Calculated properties

According to LDA, CaF2-type cobalt disilicide has a cell volume per atom of 12 Å3/atom. In experiments on it, the volume is 12.87 Å³/atom (diffraction).
According to MACE-MPA-0 (machine-learned potential), orthorhombic perovskite scandium orthoaluminate (-3% strain applied along the [001] axis) has a cell volume per atom of 9 Å3/atom. Measurements on unstrained ScAlO3 (Pnma) find a volume of 9.30 Å³/atom (diffraction).
At the PBE level, Sr2MgWO6 (I4/m) shows a cell volume per atom of 13 Å3/atom.
At the PBEsol level, wurtz-stannite SnCdLi2S4 (biaxial ε∥ = +2.4%, (001) plane) shows a cell volume per atom of 23 Å3/atom. Experiment gives unstrained SnCdLi2S4 (Pmn21) a volume of 22.48 Å³/atom (296 K, diffraction).
At the PET-OMAD-S+D3(BJ) (machine-learned potential) level, alpha-caesium chloride (biaxial ε∥ = -0.75%, (110) plane) shows a cell volume per atom of 31 Å3/atom. Experimentally, unstrained CsCl (Pm-3m) has a volume of 34.84 Å³/atom (diffraction).
According to PBE, Ni4Fe (C2/m) (+0.8% strain applied along the [100] axis) has a cell volume per atom of 11 Å3/atom.
At the r2SCAN level, anti-CdCl2-type Cs2O (R-3m) (-1.2% biaxial strain in the (0001) plane) shows a cell volume per atom of 34 Å3/atom. In experiments on unstrained Cs2O (R-3m), the volume is 33.10 Å³/atom (diffraction).
At the PBEsol level, tetragonal germanium disulphide (I-42d) shows a cell volume per atom of 23 Å3/atom. In experiments on it, the volume is 22.88 Å³/atom (diffraction).
According to PBEsol, InBNP (P3m1) has a cell volume per atom of 14 Å3/atom.
At the PET-MAD-S 1.6+D3(BJ) (machine-learned potential) level, ordered Al0.25Ga0.75Sb (P-43m) shows a cell volume per atom of 29 Å3/atom.
At the PBEsol level, ordered Ta1.5Nb1.5Sn (Pmm2) (+2% strain applied along the [100] axis) shows a cell volume per atom of 18 Å3/atom.
According to GFN1-xTB (tight binding), SnGeSi (P3m1) (-2% strain applied along the [11-20] axis) has a cell volume per atom of 26 Å3/atom.
At the rev-vdW-DF2 level, WTa4N4Cl4 (P3m1) (pressurized to 2 GPa) shows a cell volume per atom of 17 Å3/atom.
According to GFN1-xTB (tight binding), Ti3CN2 (Immm) (biaxial ε∥ = -0.8%, (001) plane) has a cell volume per atom of 9 Å3/atom.
At the optB88-vdW level, Mo3TaAs4 (P-6m2) shows a cell volume per atom of 17 Å3/atom.
According to PBE, Na2Bi2S3Se (Imm2) (-1.6% uniaxial strain along [001]) has a cell volume per atom of 24 Å3/atom.
According to LDA, SiGe (R-3m) has a cell volume per atom of 21 Å3/atom.
According to SevenNet-0 (machine-learned potential), W2TeMoO12 (Pmmm) (pressurized to 1.5 GPa) has a cell volume per atom of 14 Å3/atom.
According to PBE, HfSi3C2Ge2 (P3m1) (pressurized to 4 GPa) has a cell volume per atom of 15 Å3/atom.
According to PET-MAD-S 1.6 (machine-learned potential), ordered W0.5Mo0.5O3 (Imma) (biaxial ε∥ = -1.5%, (001) plane) has a cell volume per atom of 14 Å3/atom.
According to PET-OMAD-S (machine-learned potential), Sn8AuSb (C222) has a cell volume per atom of 27 Å3/atom.
According to r2SCAN, 6H-zinc monosulfide (initialized in form 2 of P63mc) has a cell volume per atom of 20 Å3/atom. Experiment gives ZnS (4-layer polytype, P63mc) a volume of 19.81 Å³/atom (diffraction).
According to SevenNet-0 (machine-learned potential), cotunnite-type barium dihydride has a cell volume per atom of 19 Å3/atom. Experiment gives it a volume of 18.54 Å³/atom (diffraction).
At the MACE-MPA-0 (machine-learned potential) level, GdLaO2S (P3m1) (+1.5% strain applied along the [11-20] axis) shows a cell volume per atom of 19 Å3/atom.
At the MACE-MPA-0 (machine-learned potential) level, ordered Ga0.5Al0.5P (R3m) (biaxial ε∥ = +1.5%, (0001) plane) shows a cell volume per atom of 21 Å3/atom.
At the SCC-DFTB (tight binding) level, carbon (Ia-3) (biaxial ε∥ = -2.4%, (110) plane) shows a cell volume per atom of 5 Å3/atom. Experiment gives unstrained C (Fd-3m) a volume of 5.67 Å³/atom (293 K, diffraction).
According to PBE, Al4P3As (R3m) has a cell volume per atom of 21 Å3/atom.
According to GFN1-xTB (tight binding), ordered Si3.5Ge1.5C2 (R3m) (pressurized to 3 GPa) has a cell volume per atom of 16 Å3/atom.
At the WC level, Ba2OI2 (Cmmm) (+2% strain applied along the [010] axis) shows a cell volume per atom of 34 Å3/atom.
According to PBEsol, rock-salt vanadium monohydride has a cell volume per atom of 7 Å3/atom.
At the vdW-DF2 level, SiPSe3 (P2_1/c) (remark: doubtful: it relaxed to a cell whose proportions differ from the given one's by over 8%) shows a cell volume per atom of 28 Å3/atom.
At the r2SCAN level, PtTi2Ba4O10 (Cmce) (+3% strain applied along the [010] axis) shows a cell volume per atom of 15 Å3/atom. In the lab, unstrained PtTi2Ba4O10 (Cmce) shows a volume of 14.81 Å³/atom (diffraction).